Computed values

At the MACE-MPA-0 (machine-learned potential) level, La2ScLuO6 (Pm) shows a frequency of the lowest Γ-point optical mode (negative values denote imaginary frequencies) of 78.34 cm-1.

At the MACE-MPA-0 (machine-learned potential) level, ZrTiSnSe6 (P3m1) (remark: doubtful: it includes the strain energy of another functional's geometry) shows a ΔH_f of -0.9 eV per atom.

According to DFT-PBEsol, Sb7GaP2As6 (Pmm2) has an atomic volume of 27 Å³/atom.

According to DFT-PBEsol, ScWB2 (Amm2) has an electronic density of states near the Fermi level (within about 0.2 eV) of 0.344 states/eV per atom.

According to LAK, HgFeC4N4S4 (I-4) has an electronic density of states near the Fermi level (within about 0.4 eV) of 0.195 states/eV per atom, a DOS spin polarization near E_F of -99.84 % and a maximum atom-resolved spin moment of 3.625 μ_B.

According to DFT-r2SCAN, Cd4ZnSe5 (I-4) (-1.2% biaxial strain in the (001) plane) has a CBM effective mass of 0.10 m_0.

At the MS0 level, SnCd2STe2 (C2/m) shows a calculated band gap of 0.0 eV.

According to rev-vdW-DF2, ordered SnS1.5Se0.5 (P-1) (-3.6% biaxial strain in (001), no Poisson relaxation) (remark: doubtful: the gap is so narrow that the bands may be inverted) has a CBM effective mass of 0.32 m_0.

At the r2SCAN+rVV10 level, Pb4Sb6S13 (P1) (P = 1 GPa) shows a CBM effective mass of 0.33 m_0.

According to DFT-PBEsol, TiPtGa (P63/mmc) has a ΔH_f of -0.9 eV per atom.

According to r2SCAN+D3(BJ), I2Br (C2) has an atomic volume of 40 Å³/atom.

According to r2SCAN-L, Hf5Ru3 (P4/mmm) has an electronic density of states near the Fermi level (within about 0.2 eV) of 0.691 states/eV per atom.

At the SevenNet-0 (machine-learned potential) level, V2Fe3Sn3 (Pmmm) shows an atomic volume of 15 Å³/atom.

At the DFT-HSE06 level, a sheet of GeBiSbTe4 (in-plane ε_xx = ε_yy = +3.6%) shows a calculated band gap of 0.3 eV.

At the PET-OMAD-S (machine-learned potential) level, LaPdPb2 (Cmcm) shows a ΔH_f of -0.5 eV per atom.

According to DFT-r2SCAN, Sc5CN4 (I4/m) has an atomic volume of 12 Å³/atom.

At the MACE-MPA-0 (machine-learned potential) level, LuAsO3 (R3m) shows a c44 of 24.35 GPa, an isotropic Poisson ratio (VRH) of 0.337, an aggregate compressional wave velocity V_P of 4.431 km/s, a polycrystalline shear wave velocity of 2.197 km/s and a θ_D^el of 287.8 K.

According to MACE-MPA-0 (machine-learned potential), CuAlTe2 (R3m) has a frequency of the lowest Γ-point optical mode (negative values denote imaginary frequencies) of 40.33 cm-1.

At the MACE-MPA-0 (machine-learned potential) level, Sn3Ge2Si3 (P3m1) shows a K_0 of 58 GPa.

According to DFT-r2SCAN, Al4PAsSb2 (Cm) has a CBM effective mass of 0.34 m_0.

According to HSE06+D3(BJ), C6H9AlF3NO (P21/c) has a calculated lowest direct bandgap of 4.884 eV.

At the PBEsol+D3(BJ) level, SiCl4 (I-43m) (at 0.5 GPa) shows a hole effective mass (harmonic mean over directions) of 1.669 m_0.

According to DFT-r2SCAN, KTlCa2Br6 (R3) (at the lattice parameters of KTlPb2Br6) has a strong-absorption onset (α = 10 μm⁻¹) of 4.995 eV, a reflectance R at λ = 589 nm of 8.387 %, a real refractive index (589 nm) of 1.815, an extinction coefficient at 589 nm of 0.000, a real refractive index (193 nm) of 1.857 and an extinction coefficient at 193 nm of 1.155.

At the DFT-PBEsol level, V2IrNi2Si4 (P3m1) (-2% uniaxial strain along [0001]) shows a calculated band gap of 0.0 eV.

According to PET-OMat-S (machine-learned potential), Cu3Au-type Ni3Sn (uniaxial strain ε = +2.4% along [001]) has an E(ε) − E(0) of 3.440 meV per atom and a stress along the uniaxial loading direction (positive for tension) of 3.622 GPa.

At the DFT (LDA) level, AgGaSe2O8 (C2/m) (ε = +3.6% along [001], all other strain components zero) shows a calculated lowest direct bandgap of 1.611 eV.

In experiments on UNiGa5 (P4/mmm), the volume is 17.32 Å³/atom (diffraction). According to SevenNet-l3i5 (machine-learned potential), UNiGa5 (P4/mmm) (remark: not the ground state) has an atomic volume of 18 Å³/atom.

At the rSCAN level, Cs2KCoC6N6 (Fm-3m) shows an atomic volume of 24 Å³/atom.

At the HSEsol level, Nb2CoAl4 (Cm) (spins alternating (110) planes) shows a net spin moment of 0.0 μB/atom.

At the PET-OMat-S (machine-learned potential) level, PbHfS3 (R3c) shows a total energy with respect to the Pm-3m structure of -171.1 meV per atom.

At the optPBE-vdW level, NbV2P (Cmcm) (biaxial ε_∥ = -3%, (001) plane) shows a calculated band gap of 0.0 eV.

At the EAM (force field) level, TaMo4Ni (P3m1) (remark: without LO-TO splitting) shows a highest-frequency Γ mode without LO–TO splitting of 214 cm-1.